formula; space group; system; experimental value; theory; remark; computed band gap [eV]
NbOI2; C2, No. 5; -; NbOI2 (C2): optical gap 1.74 eV (nanostructure, 100 nm, optical absorption); DFT (LDA); doubtful; 0.51
BeZn2S2Se; I-4m2; -; -; SOGGA; -; 2.35
wurtzite BeTe; -; under an applied pressure of 4 GPa; BeTe (F-43m) at ambient pressure: band gap 2.8 eV (indirect); DFT-HSE06; -; 2.71
ScAuGe; F-43m, No. 216; -0.8% [111] uniaxial strain; -; DFT-HSE06; -; 0.45
Hf2N2S; P-3m1; -; -; DFT-HSE06; -; 1.81
delta-TiCu; P4/mmm, No. 123; -; -; DFT-PBEsol; -; 0.00
ZrPtGeSi; Pmn21, No. 31; -; -; HSE12s; -; 0.00
GaSbNAs; Pmn21; -; -; DFT-HSE06; -; 0.40
Sr2AgO2Br; R-3m; -; -; LAK; -; 3.36
SrVF6; R-3m, No. 166; -1% biaxial strain parallel to (11-20); -; r2SCANh; -; 2.25
FeSi2; P4/mmm; +2% uniaxial strain along [001]; unstrained FeSi2 (orthorhombic β, Cmce): band gap 0.85 eV (298 K, direct); HSEsol; -; 0.00
Rb2Ga2SiGe; P-6m2, No. 187; +3% biaxial (0001) strain at constant perpendicular cell length; -; BEEF-vdW; -; 0.00
ScInAl2N4; P-4m2; +2.4% biaxial strain in the (001) plane, other dimensions held; -; DFT-PBEsol; -; 1.75
Ca2Au2AsP; P3m1, No. 156; shear strain of +5.4% between the [0001] and [11-20] directions; -; DFT-PBEsol; -; 0.00
KNa2Hg3SbP; R3m, No. 160; -; -; DFT-HSE06; -; 0.00
Zn4SnSb; P4/mmm, No. 123; -; -; DFT-HSE06; -; 0.00
Zr5VAu2; P-4m2, No. 115; -; -; DFT-HSE06; not the ground state; 0.00
InSe; I4/mmm; -; InSe (R3m): band gap 1.22 eV (modulated reflectance at room temperature); HSE06+D3(BJ); doubtful; 0.20
AgAl3; Pmmn; -; -; DFT-r2SCAN; -; 0.00
Sr4CaTe5; I4/mmm, No. 139; -; -; DFT-HSE06; -; 2.43
RuIn3; P42/mnm, No. 136; -; -; B1WC; -; 0.87
TaFe2In; Fm-3m; -; -; HSE12s; -; 1.94
zinc-blende SrO; -; -; SrO (Fm-3m): band gap 5.7 eV; r2SCAN+SOC; -; 2.86
Fe3Ge; Pm-3m; -0.8% biaxial strain in the (001) plane; -; DFT-HSE06; -; 0.00